First-principles data

| Formula | Symmetry | Case | Functional | Result | expt. |
|---|---|---|---|---|---|
| WNbO4 | Cmmm | +3% biaxial strain in the (001) plane | rev-vdW-DF2 | average DOS within approximately ±0.2 eV of the Fermi level 0.510 states/eV per atom; total energy per atom referenced to zero strain 32.77 meV per atom; average in-plane stress (tensile positive) 14.98 GPa | - |
| CdSnO$_2$ | - | atomically thin sheet | GGA-PBE | average nearest-neighbor distance ⟨d$_{NN}$⟩ 2.232 angstrom; geometric thickness (center to center of the outermost atoms) 1.741 angstrom; a-axis length 4.163 angstrom; ⟨d$_{NN}$⟩ (Cd site, 4-fold coordination) 2.204 angstrom | - |
| InGaO$_3$ | P6$_3$/mmc | - | mBJ | calculated smallest direct gap 3.686 eV | InGaO3 (β-Ga2O3 type, C2/m): band gap = 3.3 eV (approximate) |
| Cs$_2$KInI$_6$ | Fm$\bar{3}$m | +2.4% biaxial strain in (001), no Poisson relaxation | GGA-PBE | total energy per atom referenced to zero strain 6.158 meV per atom; average in-plane stress (tensile positive) 0.798 GPa | - |
| Hf$_2$SiN$_4$ | Pm | at the lattice parameters of Ge$_2$SiN$_4$ | B3LYP | calculated smallest direct gap 2.109 eV | - |
| FeRhGe | P$\bar{6}$2m | +6.75% shear, axes [11$\bar{2}$0] and [1$\bar{1}$00] | BLYP | net spin moment 0.92 Bohr magnetons per atom | - |
| LiCoF$_4$ | P2$_1$/c | -1% [010] uniaxial strain | GGA-PBE | largest local spin magnetic moment μ$_{spin}$ 3.015 μB; total energy per atom referenced to zero strain 0.258 meV per atom; tension-positive uniaxial stress -0.464 GPa | unstrained LiCoF4 (P21/c): ordered moment = 3.62 μB (for Co, 2 K, neutron powder diffraction) |
| GeSi$_2$N$_4$ | Pm | (001) biaxial strain, ε = -2.4% | GGA-PBEsol | effective mass of electrons 0.44 m0 | - |
| NaYAsBr | R3m | - | DFT-LDA | wavenumber of the lowest-lying optical phonon at the Brillouin zone centre (negative if imaginary) 75.49 1/cm; average ε$_∞$ 6.841 | - |
| InAlNSb | P3m1 | +3% shear, axes [11$\bar{2}$0] and [1$\bar{1}$00] | GGA-PBEsol | average DOS within approximately ±0.2 eV of the Fermi level 0.240 states/eV per atom; tangential stress 0.429 GPa | - |
| Cd$_2$MnO$_4$ | I4$_1$/acd | - | PBE+U | volume per atom 11.9 Å³ per atom | - |
| stannite Ag$_2$ZnSnTe$_4$ | - | -4.5% [001] uniaxial strain | GGA-PBEsol | mean transverse strain ε$_{trans}$ 1.954 % | - |
| MgZn2S2Se | P3m1 | +1.5% biaxial strain in the (0001) plane | revPBE | calculated VBM–CBM gap 1.61 eV | - |
| SiGe5N8 | Pm | - | PBEsol+D3(BJ) | effective mass of electrons 0.29 m0 | - |
| ordered Si$_{0.5}$Sn$_{0.5}$ | P6$_3$mc | - | MACE-MPA-0 (machine-learned potential) | total-energy difference E − E_P$\bar{3}$m1 -8.53 meV per atom | - |
| FeCoPtNi | Pmmm | - | WC | net spin moment 1.37 Bohr magnetons per atom | Fe0.25Co0.25Ni0.25Pt0.25 (alloy, Fm-3m): saturation moment per atom = 1.464 μB (magnetization isotherm at 50 K) |